## monoclinic AlAu3O6 [C2/m], -0.5% uniaxial strain along [010]
HSE06 results
lattice parameter a: 9.120 Å
b: 6.070 Å
lattice parameter c: 4.418 Å
mass density: 9.694 g/cm³
mean NN distance: 1.926 Å
minimum first-shell coordination distance d_min of Al: 1.883 Å

## cubic TiCo5 [F-43m], +0.75% biaxial strain in the (001) plane
r2SCAN results
remark: doubtful
magnetization M: 1.26 μB per atom

## rhombohedral MgCr3VSe8 [R3m], on the lattice of MgCr3VS8
r2SCAN results
magnetization M: 0.69 μB per atom

## In5SiS4 [I4/m], on the lattice of Sc5SiS4
PBEsol results
electronic density of states near the Fermi level (within about 0.2 eV): 0.232 states/eV per atom

## ZrS2 [P63mc], -0.5% biaxial strain in the (0001) plane
r2SCAN+rVV10 results
hole effective mass (harmonic mean over directions): 0.813 mₑ
E_strain: 0.641 meV per atom
average of the two in-plane principal stresses (tension taken as positive): -0.836 GPa

## Y4Pt3Ga [Pmm2], -1% biaxial strain in the (001) plane
r2SCAN results
V/N: 22.3 Å³ per atom

## monoclinic Nb2Se3 [P2_1/m], +1.2% biaxial strain in the (100) plane
r2SCAN results
lattice parameter a: 6.566 Å
b: 3.513 Å
lattice parameter c: 9.394 Å
mass density: 6.693 g/cm³
mean NN distance: 2.582 Å
minimum first-shell coordination distance d_min of Se: 2.515 Å
observed: Nb2Se3 (P21/m): a = 6.503, b = 3.434, c = 9.215 Å (diffraction, on the paper's own axes); unstrained Nb2Se3 (Mo2S3 type, P21/m): density = 7.012 g/cm³ (X-ray density, X-ray diffraction)

## trigonal MnTe2 (manganese ditelluride) [P-3m1]
PBEsol+DMFT results
long-time d-shell moment in the paramagnet (maximum over sites): 3.310 Bohr magnetons
maximum instantaneous local moment of a d shell: 3.507 Bohr magnetons

## tetragonal LaGaH4F2 [I4/mmm], on the lattice of LuGaH4F2
EV93 results
calculated minimum direct band gap: 3.015 eV

## monoclinic Li2Ga2O3Te [C2]
PBEsol results
remark: doubtful
hole effective mass (harmonic mean over directions): 1.375 mₑ

## rhombohedral In6BSb7 [R3]
PBEsol results
frequency of the lowest Γ-point optical mode (negative values denote imaginary frequencies): 43.41 cm-1

## tetragonal Nb5Pd [P4/mmm]
PET-OMAD-S (machine-learned potential) results
isotropic shear modulus μ (Hill approximation): 34.88 GPa
isotropic Young's modulus in the Voigt–Reuss–Hill (VRH) scheme: 97.66 GPa
elastic stiffness coefficient c11: 209.6 GPa
elastic stiffness coefficient c12: 147.2 GPa
elastic stiffness coefficient c13: 134.4 GPa
elastic stiffness coefficient c33: 213.7 GPa

## monoclinic Ti2Pd7 [C2/m]
v2-sregTM results
calculated VBM–CBM gap: 0.00 eV

## tetragonal Mg3Ag4Al [I4/mmm], on the lattice of Mg3Pd4Al
HSE06 results
calculated VBM–CBM gap: 0.00 eV

## Y2AgGe6 [Amm2]
SCAN results
calculated VBM–CBM gap: 0.00 eV

## rhombohedral MgPb4S5 [R-3m]
HSE06 results
calculated VBM–CBM gap: 0.77 eV

## Ca3Al2In4 [C2/m]
HSE06 results
electronic density of states near the Fermi level (within about 0.2 eV): 0.317 states/eV per atom

## monoclinic NbTiPt2S8 [C2/m]
r2SCAN+rVV10 results
mass density: 5.619 g/cm³
mean NN distance: 2.415 Å
lattice parameter a: 23.09 Å
b: 3.471 Å
lattice parameter c: 6.015 Å
angle β between the conventional lattice vectors a and c: 105.1 °

## PbMoO4 [I41/amd]
r2SCAN+rVV10 results
V/N: 16.9 Å³ per atom
observed: PbMoO4 (I41/a): volume = 14.88 Å³/atom (diffraction)

## orthorhombic PbH3BrClF [Pnma]
rVV10 results
remark: without LO-TO splitting
top zone-centre optical mode: 1820 cm-1

## MgHg7S5Se3 [P3m1]
SevenNet-0 (machine-learned potential) results
isotropic shear modulus μ (Hill approximation): 12.51 GPa
isotropic Young's modulus in the Voigt–Reuss–Hill (VRH) scheme: 34.38 GPa
elastic stiffness coefficient c11: 64.38 GPa
elastic stiffness coefficient c12: 40.19 GPa
elastic stiffness coefficient c13: 32.51 GPa
elastic stiffness coefficient c33: 71.98 GPa

## C10H6Cl2N2S2 [P-1], at 1 GPa
rVV10 results
electron effective mass m*: 0.80 mₑ

## ZrMoS4 [C2/m]
LDA (VWN) results
calculated VBM–CBM gap: 0.00 eV

## BiScTe3 [R3m]
PET-OMAD-S (machine-learned potential) results
frequency of the lowest Γ-point optical mode (negative values denote imaginary frequencies): 40.13 cm-1